{"compound": "BiGaO3", "space_group": "Pmc21", "system": "substitutional Ge on the Bi site, 1-in-6 replacement", "method": "HSE06", "remark": "doubtful", "computed width of the largest electronic gap close to E_F [eV]": 1.327}
{"compound": "Sr3Gd4O9", "space_group": "R3", "system": "neutral native Sr interstitial, 32-atom simulation cell", "method": "DD-r2SCANH", "computed width of the largest electronic gap close to E_F [eV]": 3.763, "computed energy gap between occupied and unoccupied states [eV]": 0.458, "net μ_spin per cell [μB]": 56, "maximum spin magnetic moment on a single atom [μB]": 7.010}
{"compound": "Cd7HgS7Se", "space_group": "Cm", "system": "neutral Cd vacancy (site 2 of 5), 32-atom simulation cell", "method": "OFR2", "remark": "doubtful: the moment doesn't fit the electron count, so bands are partly filled on this k-mesh", "computed width of the largest electronic gap close to E_F [eV]": 0.891, "computed energy gap between occupied and unoccupied states [eV]": 0.000}
{"compound": "Sc2GaAlN4", "space_group": "I-4", "method": "HSE06", "computed width of the largest electronic gap close to E_F [eV]": 3.979, "computed energy gap between occupied and unoccupied states [eV]": 3.979}
{"compound": "Ba6Ni5O15", "space_group": "R32", "method": "PBE0", "computed width of the largest electronic gap close to E_F [eV]": 3.148, "computed energy gap between occupied and unoccupied states [eV]": 3.148, "maximum spin magnetic moment on a single atom [μB]": 1.701}
{"compound": "ordered W0.5Mo0.5S2", "space_group": "Amm2", "system": "substitutional vanadium on the W site, dopant: V, 16.7%", "method": "HSE06+D3(BJ)", "computed width of the largest electronic gap close to E_F [eV]": 1.184, "computed energy gap between occupied and unoccupied states [eV]": 0.000, "experiment": "undoped W0.5Mo0.5S2 (alloy, P63/mmc): band gap 1.4 eV (photoluminescence at ambient conditions)"}
{"compound": "chalcopyrite CuBSe2", "space_group": "I-42d", "system": "substitutional Zn on the B site, 1-in-8 replacement", "method": "PBEsol", "computed width of the largest electronic gap close to E_F [eV]": 1.477, "computed energy gap between occupied and unoccupied states [eV]": 0.000}
{"compound": "Cu2HgSiSe2Te2", "space_group": "C2", "system": "substitutional Sb on the Te site, 1-in-8 replacement", "method": "HSE06", "computed width of the largest electronic gap close to E_F [eV]": 0.560, "computed energy gap between occupied and unoccupied states [eV]": 0.000}
{"compound": "monoclinic Ga2Se3", "method": "r2SCAN+rVV10", "computed width of the largest electronic gap close to E_F [eV]": 1.595, "computed energy gap between occupied and unoccupied states [eV]": 1.595, "experiment": "band gap 1.96 eV (β, 300 K, indirect, electroabsorption)"}
{"compound": "HfS3", "space_group": "P21/m", "system": "substitutional Sb on the S site (site 3 of 3), 1-in-24 replacement", "method": "DD-RSH-CAM", "computed width of the largest electronic gap close to E_F [eV]": 0.853, "computed energy gap between occupied and unoccupied states [eV]": 0.853, "net μ_spin per cell [μB]": 1, "maximum spin magnetic moment on a single atom [μB]": 0.324, "experiment": "undoped HfS3 (ZrSe3 type, P21/m): optical gap 2.8 eV (optical absorption)"}
{"compound": "Rb2SrCaAs2", "space_group": "P-4m2", "method": "HSE06", "computed width of the largest electronic gap close to E_F [eV]": 1.724, "computed energy gap between occupied and unoccupied states [eV]": 1.724}
{"compound": "KTaO3", "space_group": "R-3", "system": "neutral K vacancy, 40-atom simulation cell", "method": "LDA", "remark": "doubtful: the moment doesn't fit the electron count, so bands are partly filled on this k-mesh", "computed width of the largest electronic gap close to E_F [eV]": 4.419, "computed energy gap between occupied and unoccupied states [eV]": 0.000, "experiment": "KTaO3 (Pm-3m): band gap 3.5 eV (n-type)"}
{"compound": "CaCoC2O6", "space_group": "R-3", "system": "S substituting for O, 1 in 24", "method": "HISS", "computed width of the largest electronic gap close to E_F [eV]": 5.213, "computed energy gap between occupied and unoccupied states [eV]": 5.213, "net μ_spin per cell [μB]": 12, "maximum spin magnetic moment on a single atom [μB]": 2.752}
{"compound": "BaGaBO3F2", "space_group": "P63/m", "system": "substitutional Na on the Ba site, 1-in-6 replacement", "method": "BLYP", "computed width of the largest electronic gap close to E_F [eV]": 5.283, "computed energy gap between occupied and unoccupied states [eV]": 0.000}
{"compound": "Sn2Ge2Se3Te", "space_group": "Pm", "system": "substitutional I on the Te site (3-fold site), 1-in-4 replacement", "method": "LDA", "computed width of the largest electronic gap close to E_F [eV]": 0.500, "computed energy gap between occupied and unoccupied states [eV]": 0.000}
{"compound": "Rb2PdSe2", "space_group": "Immm", "system": "neutral native Pd interstitial, 35-atom simulation cell", "method": "HISS", "computed width of the largest electronic gap close to E_F [eV]": 1.792, "computed energy gap between occupied and unoccupied states [eV]": 1.792}